Simulation summary

According to PBE0, GeCO4 (F-43m) has a calculated band gap of 6.21 eV.
At the DFT (PBEsol) level, AuSi2N3 (Cmc21) (+2.4% biaxial strain in the (100) plane, other dimensions held) shows a calculated band gap of 1.67 eV.
At the DFT-LDA level, SrCaBr4 (P4/nmm, No. 129) shows a calculated band gap of 2.81 eV.
At the HSE06@PBE level, LaAgO2 (R-3m) (at 5 GPa) (remark: doubtful: the step to a band edge, which was taken from another method's bands, may not hold here) shows a calculated band gap of 4.29 eV.
At the SCAN level, Mo3TiSe8 (Pmm2, No. 25) shows a calculated band gap of 0.00 eV.
According to DFT-LDA, LaRu3GeSi (P-6c2, No. 188) has a calculated band gap of 0.00 eV.
According to LDA (VWN), SnPtS4 (P2/m, No. 10) has a calculated band gap of 0.56 eV.
According to DFT (PBE), cubic K2SiF6 (Fm-3m) (-0.8% uniaxial strain along [001]) has a calculated band gap of 7.20 eV. As measured, unstrained K2SiF6 (Fm-3m) has an optical gap of 9.6 eV (powder, 7.3 K, exciton peak in synchrotron VUV luminescence excitation spectrum).
According to MS2, YTlBr4 (Cmmm, No. 65) (+0.75% [001] uniaxial strain) has a calculated band gap of 3.17 eV.
At the DFT (PBE) level, Sn3Se2O4 (C2) shows a calculated band gap of 0.73 eV.
According to WC, CaHgH3 (R3c, No. 161) has a calculated band gap of 0.00 eV.
At the DFT (PBEsol) level, Mo2SSe2Te (P3m1, No. 156) (+1.6% (0001) biaxial strain, out-of-plane dimension fixed) shows a calculated band gap of 0.19 eV.
According to DFT (PBEsol), MgZnTe2 (P3m1, No. 156) ((0001) in-plane biaxial strain of -1.2%) has a calculated band gap of 1.42 eV.
According to DFT (PBEsol), PbHgSeTe (P3m1, No. 156) (remark: doubtful: the gap is so narrow that the bands may be crossed or inverted) has a calculated band gap of 0.14 eV.
According to GW (G0W0@PBE), InGaN2 (P3m1) (+1.5% biaxial strain in the (0001) plane, other dimensions held) has a calculated band gap of 0.99 eV. When In0.5Ga0.5N (alloy, wurtzite, P63mc) is measured, the band gap is 1.75 eV (film, 295 K, optical absorption).
At the GW (G0W0@PBE) level, CsLiSO (P3m1, No. 156) shows a calculated band gap of 2.42 eV.
According to r2SCAN0, CaMgCl4 (C2/m, No. 12) (+2% [010] uniaxial strain) has a calculated band gap of 7.53 eV.
According to PBE0@PBE, wurtzite silicon carbide ((10-10) in-plane biaxial strain of -1.2%) has a calculated band gap of 3.78 eV. As measured, unstrained SiC (2H, P63mc) has a band gap of 3.2 eV.
According to DFT (PBEsol), CdHgSSe (R3m, No. 160) (at a pressure of 4 GPa) has a calculated band gap of 0.00 eV.
At the GW (G0W0@PBE) level, anatase-type tin dioxide (-1% [110] uniaxial strain) shows a calculated band gap of 3.15 eV. Experimentally, unstrained SnO2 (P42/mnm) has a band gap of 3.6 eV (300 K, optical).
At the GW (G0W0@PBE) level, RbBr (rubidium bromide) (Fm-3m, No. 225) (with the lattice vectors of RbCl) shows a calculated band gap of 7.12 eV. Experimentally, unstrained RbBr (Fm-3m) has a band gap of 7.2 eV.
According to hybrid DFT (HSE06), tetragonal PbTiO3 (P4mm) has a calculated band gap of 3.23 eV.
At the HSE06@PBE level, SnGe4SiN8 (C2/m) (+1.2% biaxial strain in the (010) plane) shows a calculated band gap of 2.07 eV.
At the DFT-LDA level, β-quartz germanium dioxide (at a pressure of 9 GPa) shows a calculated band gap of 3.23 eV. As measured, GeO2 (rutile, P42/mnm) at ambient pressure has a band gap of 4.68 eV (10 K, optical absorption).
At the HSE06@PBE level, LaNbO4 (lanthanum niobate) (P-4m2, No. 115) (with the lattice vectors of LuNbO4) shows a calculated band gap of 2.85 eV. Experimentally, unstrained LaNbO4 (monoclinic fergusonite, C2/c) has a band gap of 4.35 eV (powder, UV-vis diffuse reflectance).
At the DFT (r2SCAN) level, V3B4 (Immm, No. 71) (+2% (010) biaxial strain, out-of-plane dimension fixed) shows a calculated band gap of 0.00 eV.
According to hybrid DFT (HSE06), BePbN2 (P-6m2, No. 187) has a calculated band gap of 0.00 eV.
At the HSE06@PBE level, SbNbO4 (P-1, No. 2) shows a calculated band gap of 3.71 eV. Experiment gives SbNbO4 (Pna21) a band gap of 3.1 eV (powder).
According to DFT (PBE), VTaO4 (Cmmm, No. 65) (-1.2% [001] uniaxial strain) has a calculated band gap of 0.00 eV.
According to HSE06@PBE, Al4Te2SeS (Pm, No. 6) ((100) in-plane biaxial strain of +0.5%) has a calculated band gap of 2.11 eV.
According to GW (G0W0@PBE), wurtzite tin carbide (P63mc, No. 186) ((0001) in-plane biaxial strain of +0.75%) has a calculated band gap of 1.18 eV.
According to WC, rhombohedral indium oxide ((0001) in-plane biaxial strain of +1%) has a calculated band gap of 0.74 eV. When unstrained In2O3 (corundum type, R-3c) is measured, the band gap is 3.0 eV (approximate).